Simulation summary

We ran r2SCAN+rVV10 on GdBiBr6 (space group C2) and found that its mass density is 4.98 g/cm3, its ΔE vs. competing phases is 13 meV atom⁻¹ and its cohesive energy (E_coh) is 3.42 eV atom⁻¹.

We ran HSE06 on wolframite-type scandium orthotantalate and found that its calculated Eg is 5.83 eV.

We ran RPBE on the (211) surface of dicobalt boride (Co2B) (space group I4/mcm) and found that its oxygen adsorption energy calculated with the RPBE functional is -0.36 eV.

When Ba3Bi2O8 (space group R-3m) is calculated with HSE06, the calculated direct band gap is 3.06 eV, the calculated electronic band gap Eg with SOC included is 3.07 eV, the mass density is 6.56 g/cm3 and the ΔE vs. competing phases is 82 meV atom⁻¹.

In experiments on Sr2CuInO3S (P4/nmm), the band gap is 2.29 eV (powder, diffuse reflectance). When Sr2CuInO3S (space group P4/nmm) is calculated with PBEsol, the calculated Eg is 0.74 eV.

When antiperovskite Sc3AlC is calculated with r2SCAN+rVV10, the magnetic moment per atom is 0.00 μ_B/atom.

We ran HSEsol on BaSr8Hg7S16 (space group P-1) and found that its calculated electronic band gap Eg with SOC included is 2.76 eV, its mass density is 5.34 g/cm3 and its ΔE vs. competing phases is 87 meV atom⁻¹.

When MnPt6Sb (space group P4/mmm) is calculated with r2SCAN, the mass density is 17.71 g/cm3, the ΔE vs. competing phases is 36 meV atom⁻¹, the cohesive energy (E_coh) is 5.34 eV atom⁻¹ and the total density of states (TDOS) at EF is 0.48 per eV per atom.